Experiment gives B2O3 (P3121) a volume of 9.05 Å³/atom (diffraction). r²SCAN gives diboron trioxide-I a volume of 9.1 Å3/atom.
In experiments on As (Cmce), the volume is 22.13 Å³/atom (diffraction). r²SCAN gives arsenic (R-3m) (no spin) a volume of 28.5 Å3/atom.
When BaGd2PtO5 (P4/mbm) is measured, the volume is 14.40 Å³/atom (diffraction). r²SCAN gives BaGd2PtO5 (P4/mbm) a volume of 14.4 Å3/atom.
r²SCAN gives zeta-V4C3 a volume of 9.7 Å3/atom.
Experimentally, MnBa2Se3 (Pnma) has a volume of 30.18 Å³/atom (diffraction). r2SCAN+rVV10 gives MnBa2Se3 (Pnma) a volume of 30.0 Å3/atom.
r²SCAN predicts that Cu2CdSnTeS3 (Cm) has a volume of 23.2 Å3/atom.
Experimentally, SnTa3 (Pm-3n) has a volume of 18.36 Å³/atom (diffraction). r²SCAN predicts that SnTa3 (Pm-3n) has a volume of 18.5 Å3/atom.
r²SCAN predicts that BeCu3Se4 (I-42m) has a volume of 19.4 Å3/atom.
In experiments on CaSiO3 (P-1), the volume is 13.26 Å³/atom (diffraction). r2SCAN+rVV10 gives breyite (monocalcium silicate) (P-1) a volume of 12.3 Å3/atom.
r²SCAN gives CdMg2Se3 (Cmc21) a volume of 27.1 Å3/atom.
PBE0 predicts that Ta8Ga7MnF48 (P1) has a volume of 20.0 Å3/atom.
r2SCANh predicts that Ga15Ag16SbTe8S24 (P1) has a volume of 23.8 Å3/atom.